formula; space group; case; theory; remark; result; expt.
InGaAsSb; Pmm2; -; DFT (PBEsol); -; elastic Debye temperature 242.0 K; -
La2Ti2O7; Cmc21; -; DFT (PBEsol); -; volume 12 Å³/atom; La2Ti2O7 (P21): volume 12.65 Å³/atom (diffraction)
MoTiSe3Te; P21/m; -; DFT (PBEsol); -; computed band gap 0.0 eV; -
La3GdPt4Bi4; P-43m; -; MACE-MPA-0 (machine-learned potential); -; volume 27 Å³/atom; -
Cu2SnSiO4; P-3m1; -; DFT (PBE); -; density of states within about 0.2 eV of the Fermi level 0.307 states/eV per atom; -
CdI2-type MgI2; P-3m1; (0001) biaxial strain, ε = -1.2%; vdW-DF2; -; lowest optical phonon at the zone centre (negative if imaginary) 63.17 cm⁻¹; -
L12 PdCu3; -; (001) biaxial strain, ε = +1%; WC+SOC; -; density of states within about 0.2 eV of the Fermi level 0.377 states/eV per atom; -
Cu2Br3; R-3c; -; HSEsol; -; computed band gap 0.0 eV; -
SiPdGe; P31m; -; DFT (PBEsol); -; density of states within about 0.2 eV of the Fermi level 0.382 states/eV per atom; -
fcc Ti; -; -; DFT (PBE); -; volume 17 Å³/atom; Ti (P63/mmc): volume 17.66 Å³/atom (diffraction)
Co2NiSi6; Cmcm; -; r2SCAN meta-GGA; doubtful: it includes the strain energy of another functional's geometry; energy relative to the I4/mmm order -3.538 meV/atom; -
monoclinic AgSbS2; C2/c; under uniaxial strain of +1.5% in the [001] direction, other dimensions fixed; r2SCAN meta-GGA; -; computed band gap 1.6 eV; unstrained AgSbS2 (miargyrite, C2/c): band gap 1.7 eV